Compound, Symmetry, System, Method, Remark, Result, experimental value
orthorhombic Co2FeAl, Cmmm, Cmmm order with 67% unlike pairs, GGA-PBEsol, -, electronic DOS in a window of about ±0.4 eV centered on the Fermi energy 0.450 states/eV per atom; near-EF spin polarization -1.90 %; maximum atom-resolved spin moment 2.764 μ_B; energy relative to the Cmmm ordering with 50% unlike pairs -15.74 meV/atom, "CoFe0.5Al0.5 (Pm-3m): ordered moment 2.68 μB (film, 10 nm, for Fe, 300 K, XMCD sum rules)"
monoclinic Ge2Si, C2/m, +1% biaxial strain in the (001) plane, AM05, without LO-TO splitting, highest phonon wavenumber at q = 0 (without LO–TO splitting) 449 cm^-1, -
rhombohedral sodium bifluoride, R-3m, "-3.6% uniaxial strain along [0001], other dimensions held", PBE+D3(BJ), -, E_strain 4.883 meV/atom; uniaxial stress σ (positive in tension) -3.583 GPa, -
dhcp aluminum, P63/mmc, +2% biaxial strain in the (0001) plane, MEAM (force field), -, wavenumber of the lowest-lying optical phonon at the Brillouin zone centre (negative if imaginary) 97.06 cm^-1, -
orthorhombic MgCd2SSe2, Imm2, -2.4% biaxial strain in the (001) plane, GGA-PBE, -, a-axis length 4.158 angstrom; b lattice parameter 12.49 angstrom; lattice constant c 6.200 angstrom; density 4.529 g/cm³; avg. NN distance rNN 2.540 angstrom; minimum distance from Se to its nearest neighbors 2.583 angstrom, -
Mn8Ni6P7, P-6, -, GGA-PBE, -, a-axis length 9.163 angstrom; lattice constant c 3.425 angstrom, -
orthorhombic lithium manganese(III) oxide, Fddd, "-2.25% biaxial strain in the (001) plane, other dimensions held", RPBE, -, magnetic moment per atom 0.00 μB/atom, -
Ruddlesden-Popper strontium orthostannate, I4/mmm, +1.6% biaxial strain in the (110) plane, GGA-PBEsol, -, E_strain 4.942 meV/atom; mean in-plane stress (negative in compression) 3.441 GPa, -
tetragonal MnFe, P4/mmm, -4.5% biaxial strain in the (100) plane, GGA-PBEsol, doubtful, electronic DOS in a window of about ±0.2 eV centered on the Fermi energy 1.454 states/eV per atom; average Fermi velocity 3.414 10⁵ m/s; E_strain 95.82 meV/atom; mean in-plane stress (negative in compression) -35.65 GPa, -
cubic MnFe2Si, Fm-3m, -1% uniaxial strain along [111], GGA-PBE, -, electronic DOS in a window of about ±0.2 eV centered on the Fermi energy 0.997 states/eV per atom; average Fermi velocity 1.328 10⁵ m/s; near-EF spin polarization 98.55 %; maximum atom-resolved spin moment 2.412 μ_B, -
Mg5ZnS6, C2/m, -1% uniaxial strain along [100], GGA-PBEsol, -, conduction-band effective mass 0.38 m0, -
Sr2LaIrO6, R-3, on the lattice of Ba2LaIrO6, GGA-PBE, -, electronic DOS in a window of about ±0.2 eV centered on the Fermi energy 0.398 states/eV per atom; near-EF spin polarization -93.97 %; maximum atom-resolved spin moment 1.158 μ_B, -
hexagonal WMo3Te8, P-6m2, -3% uniaxial strain along [11-20], HSE06@PBE, -, theoretical bandgap 1.06 eV, -
orthorhombic In3GaP2As2, Pmm2, -, HSE, -, theoretical min. direct gap 0.747 eV, -
orthorhombic Rb2PtS2, Immm, -3% biaxial strain in the (001) plane, PET-OMAD-S (machine-learned potential), -, mean atomic volume 24.6 Å³ per atom, unstrained Rb2PtS2 (Immm): volume 26.33 Å³/atom (diffraction)
tetragonal MgTi11Si8, P4/m, -, PET-MAD-S 1.6 (machine-learned potential), -, ΔHf -0.76 eV/atom, -